crystal & space group & case & functional & result & observed \\
\hline
monoclinic neodymium tantalate & P2/c & (010) biaxial strain, ε = -2% & DFT-PBEsol & a 5.104 Å; b-axis length 5.694 Å; unit-cell parameter c 5.276 Å; density 8.496 g/cm³; ⟨d$_{NN}$⟩ 1.984 Å; shortest Ta–neighbor distance in the first coordination shell 1.880 Å & NdTaO4 (P2/c): a = 5.244, b = 5.597, c = 5.428 Å (X-ray diffraction, on the paper's own axes) \\
α′-Ag3In & Pm-3m & at 10 GPa & DFT-PBEsol & a 4.033 Å; density 11.10 g/cm³; ⟨d$_{NN}$⟩ 2.852 Å; shortest Ag–neighbor distance in the first coordination shell 2.852 Å; longest Ag bond length in the first coordination shell 2.852 Å; change in cell volume -7.549 % & Ag3In (Pm-3m) at ambient pressure: a = 4.144 Å (diffraction) \\
orthorhombic Ge$_2$ZrHfO$_6$ & Pmm2 & external pressure of 3 GPa & DFT-PBEsol & a 3.963 Å; b-axis length 7.930 Å; unit-cell parameter c 4.234 Å; density 6.376 g/cm³; ⟨d$_{NN}$⟩ 2.037 Å; average nearest-neighbor distance at the 5-coordinate Hf site 2.013 Å & - \\
BaTi2O5 & C2 & -1.2% biaxial strain in the (100) plane & DFT-PBEsol & a 17.00 Å; b-axis length 3.863 Å; unit-cell parameter c 9.309 Å; density 5.239 g/cm³; ⟨d$_{NN}$⟩ 1.945 Å; shortest Ti–neighbor distance in the first coordination shell 1.724 Å & BaTi2O5 (C2): a = 16.909, b = 3.937, c = 9.419 Å (single crystal, on the paper's own axes); unstrained BaTi2O5 (monoclinic, C2): density 5.2 g/cm³ (single crystal) \\
rhombohedral boron phosphide & R-3m & - & PBE+D3(BJ) & a 3.192 Å; unit-cell parameter c 15.63 Å; density 3.018 g/cm³; ⟨d$_{NN}$⟩ 1.854 Å & BP (cubic, F-43m): density 2.9 g/cm³ (298 K) \\
tetragonal Mn$_2$BaLiF$_{11}$ & I4/mcm & - & PBE+U & a 9.176 Å; unit-cell parameter c 10.56 Å & - \\
monoclinic NiPd$_2$PtSi$_4$ & Pm & (001) biaxial strain, ε = -0.8% & DFT-PBE & a 5.499 Å; b-axis length 3.457 Å; unit-cell parameter c 6.034 Å; density 8.381 g/cm³; ⟨d$_{NN}$⟩ 2.394 Å; shortest Si–neighbor distance in the first coordination shell 2.356 Å & - \\
monoclinic Sn$_3$S$_4$Se$_2$ & C2/m & ordered C2/m structure with 39% unlike-atom pairs & PBE+D3(BJ) & a 13.52 Å; b-axis length 3.723 Å; unit-cell parameter c 8.689 Å; density 5.024 g/cm³; ⟨d$_{NN}$⟩ 2.603 Å; interaxial angle β in the conventional cell 103.8 degrees & - \\
monoclinic Sn$_2$In$_2$Cu & C2/c & ε_[010] = -1.5%, uniaxial & DFT-PBEsol & a 6.231 Å; b-axis length 11.62 Å; unit-cell parameter c 6.233 Å; density 7.810 g/cm³; ⟨d$_{NN}$⟩ 2.717 Å; shortest Sn–neighbor distance in the first coordination shell 2.711 Å & - \\
monoclinic Al$_5$Cu$_3$ & Pm & - & DFT-PBE & a 4.580 Å; b-axis length 2.793 Å; unit-cell parameter c 9.206 Å; density 4.666 g/cm³; ⟨d$_{NN}$⟩ 2.633 Å; interaxial angle β in the conventional cell 100.3 degrees & - \\
monoclinic ReMoTe$_4$ & C2/m & ε_[010] = +1.2%, uniaxial & rev-vdW-DF2 & a 29.15 Å; b-axis length 3.459 Å; unit-cell parameter c 6.172 Å; density 8.623 g/cm³; ⟨d$_{NN}$⟩ 2.703 Å; shortest Re–neighbor distance in the first coordination shell 2.663 Å & - \\
V2TaNbO8 & C2/m & -3% biaxial strain in the (100) plane & DFT (LDA) & a 9.626 Å; b-axis length 5.700 Å; unit-cell parameter c 4.504 Å; density 6.771 g/cm³; ⟨d$_{NN}$⟩ 1.937 Å; shortest O–neighbor distance in the first coordination shell 1.923 Å & - \\
Ir2Cu3Al3 & P-6m2 & at 6 GPa & DFT-PBE & a 4.177 Å; unit-cell parameter c 7.588 Å; density 9.502 g/cm³; ⟨d$_{NN}$⟩ 2.444 Å; shortest Cu–neighbor distance in the first coordination shell 2.412 Å; longest Cu bond length in the first coordination shell 2.714 Å & - \\
tetragonal PdZrCu$_2$ & P4/mmm & - & DFT-PBEsol & a 4.218 Å; unit-cell parameter c 3.319 Å; density 9.133 g/cm³; ⟨d$_{NN}$⟩ 2.684 Å & - \\
NaOH & Pbcm & - & DFT-PBEsol & a 3.093 Å; b-axis length 5.999 Å; unit-cell parameter c 6.211 Å; density 2.305 g/cm³; ⟨d$_{NN}$⟩ 1.443 Å; shortest H–neighbor distance in the first coordination shell 0.988 Å & NaOH (Cmcm): density 2.03 g/cm³ \\
monoclinic InAuCl$_4$ & C2/m & external pressure of 2 GPa & PBE+D3(BJ) & a 11.19 Å; b-axis length 3.759 Å; unit-cell parameter c 6.812 Å; density 5.366 g/cm³; ⟨d$_{NN}$⟩ 2.550 Å; change in cell volume -8.929 % & - \\
orthorhombic lead tin fluoride & C222$_1$ & - & DFT-r2SCAN & a 7.110 Å; b-axis length 7.231 Å; unit-cell parameter c 8.183 Å; density 6.346 g/cm³; ⟨d$_{NN}$⟩ 2.200 Å; shortest Sn–neighbor distance in the first coordination shell 2.110 Å & PbSnF4 (tetragonal, P4/nmm): density 6.57 g/cm³ (X-ray density) \\
HfZrO4 & Pmmn & -1.6% biaxial strain in the (001) plane & DFT (LDA) & a 3.488 Å; b-axis length 3.488 Å; unit-cell parameter c 10.27 Å; density 8.872 g/cm³; ⟨d$_{NN}$⟩ 2.047 Å; shortest Hf–neighbor distance in the first coordination shell 2.041 Å & - \\
Fe3CdSn & R3m & -1.5% biaxial strain in the (0001) plane & DFT-PBE & a 5.218 Å; unit-cell parameter c 20.07 Å; density 8.396 g/cm³; ⟨d$_{NN}$⟩ 2.573 Å; shortest Sn–neighbor distance in the first coordination shell 2.626 Å; longest Sn bond length in the first coordination shell 3.014 Å & - \\
orthorhombic Zn$_2$CdMgO$_4$ & Amm2 & ε_[010] = +0.8%, uniaxial & DFT-PBEsol & a 3.307 Å; b-axis length 7.917 Å; unit-cell parameter c 8.254 Å; density 5.094 g/cm³; ⟨d$_{NN}$⟩ 1.990 Å; shortest Cd–neighbor distance in the first coordination shell 2.123 Å & - \\
monoclinic Sn$_2$Cu$_3$Ag$_3$ & Pm & ε_[001] = +1.6%, uniaxial & DFT-PBEsol & a 7.505 Å; b-axis length 4.465 Å; unit-cell parameter c 7.778 Å; density 9.632 g/cm³; ⟨d$_{NN}$⟩ 2.740 Å; shortest Sn–neighbor distance in the first coordination shell 2.749 Å & - \\
MgZn5O6 & Cm & - & DFT-PBE & a 11.99 Å; b-axis length 3.294 Å; unit-cell parameter c 7.761 Å; density 5.004 g/cm³; ⟨d$_{NN}$⟩ 1.996 Å; interaxial angle β in the conventional cell 104.6 degrees & - \\
trigonal Al$_2$PdSi$_2$ & P-3m1 & - & DFT (LDA) & a 3.650 Å; unit-cell parameter c 7.199 Å; density 4.330 g/cm³; ⟨d$_{NN}$⟩ 2.457 Å & - \\
monoclinic RuZrGe$_2$Si$_2$ & C2 & ε_[010] = -2%, uniaxial & DFT-PBEsol & a 4.838 Å; b-axis length 8.202 Å; unit-cell parameter c 5.118 Å; density 7.285 g/cm³; ⟨d$_{NN}$⟩ 2.647 Å; shortest Zr–neighbor distance in the first coordination shell 2.650 Å & - \\